- Heusler alloy TiRu2Ge: PBEsol a-axis lattice constant 6.013 Å; vs experiment: a = 6.034 Å (polycrystal, 300 K, powder X-ray diffraction)
- chalcopyrite InCuSe2: vdW-DF-cx bulk modulus 60 GPa; vs experiment: bulk modulus 75 GPa
- galena (PbS) [Fm-3m], based on the r²SCAN-rVV10 crystal structure: LC-ωPBE calculated energy band gap 4.66 eV; vs experiment: band gap 0.41 eV (powder, diffuse reflectance)
- T′-Nd2CuO4 [I4/mmm]: PBE+D3 (remark: without LO-TO splitting) highest-frequency Γ mode without LO–TO splitting 505 cm-1; vs experiment: highest zone-centre phonon 511 cm⁻¹ (tetragonal T' structure, single crystal, infrared reflectivity)
- MnCsBr3 [P63/mmc]: HSEsol formation energy per atom -1.63 eV atom⁻¹
- Tl2Te3 [Cc]: revPBE+D3 (remark: D3 may have made this false) average volume per atom 36.0 A^3/atom; vs experiment: volume 32.91 Å³/atom (diffraction)
- BeTe [F-43m]: HSEsol average volume per atom 21.9 A^3/atom
- CrSi [P213]: r2SCAN0 net magnetization 0.29 μB/atom
- SrB4O7 [Pmn21]: BEEF-vdW a-axis lattice constant 10.831 Å, b lattice parameter 4.476 Å, unit-cell edge length c 4.287 Å; vs experiment: a = 10.706, b = 4.431, c = 4.237 Å (diffraction, on the paper's own axes)
- RbAg2SbS4 [P3221]: optB86b-vdW formation energy per atom -0.40 eV atom⁻¹
- Mn2Al3Si3O11(OH)3 [P21/m]: revPBE+D3 (remark: D3 may have made this false; in its own antiferromagnetic order) net magnetization 0.00 μB/atom
- Cu3Au-type Cu3Pd: r2SCAN+D4 average volume per atom 12.2 A^3/atom; vs experiment: volume 12.56 Å³/atom (diffraction)
- TiOBr [Pmmn]: SCAN spin contribution to the Ti magnetic moment 0.66 Bohr magnetons
- orthorhombic Mo2C: r²SCAN a-axis lattice constant 4.724 Å, b lattice parameter 6.054 Å, unit-cell edge length c 5.209 Å; vs experiment: a = 4.731 Å (powder XRD, on the paper's own axes)
- ilmenite-type BiNaO3: rVV10 formation energy per atom -1.28 eV atom⁻¹
- vuorelainenite (V2MnO4): AM05 a-axis lattice constant 8.355 Å; vs experiment: a = 8.52 Å (diffraction)
- ReB4 [P63/mmc]: r2SCAN+D4 a-axis lattice constant 2.921 Å, unit-cell edge length c 10.764 Å; vs experiment: a = 2.93, c = 10.815 Å (hexagonal, puckered boron layers linked by B2 dumbbells, 300 K, synchrotron powder XRD)
- Rb4GeP4Se12 [Pca21]: AM05 (remark: it relaxed far from the starting structure) average volume per atom 32.6 A^3/atom; vs experiment: volume 30.18 Å³/atom (293 K, diffraction)
- ErPt2 [Fd-3m], on the r2SCAN structure: RPA formation energy per atom -1.14 eV atom⁻¹; vs experiment: formation enthalpy -323.3 kJ/mol (powder, direct synthesis calorimetry)
- YAG (Al5Y3O12): B3LYP calculated energy band gap 6.61 eV; vs experiment: optical gap 6.2 eV (garnet, approximate, ultraviolet absorption)
- gray As [R-3m]: B3LYP (remark: it relaxed far from the starting structure) a-axis lattice constant 3.648 Å, unit-cell edge length c 25.454 Å; vs experiment: a = 3.75, c = 10.5 Å (A7 (arsenic type), R-3m)
- C54 TiSi2 [Fddd]: PBE a-axis lattice constant 4.805 Å, b lattice parameter 8.271 Å, unit-cell edge length c 8.562 Å; vs experiment: a = 4.8, b = 8.27, c = 8.55 Å (quoted from Rosenkranz and Frommeyer, on the paper's own axes)
- Nb2Co4O9 [P-3c1]: PBE+U ε_inf 5.74
- Nb3KO8 [Cmcm]: r²SCAN top Γ-point phonon frequency ν_max with the long-range dipole-dipole (LO-TO) correction 1002 cm-1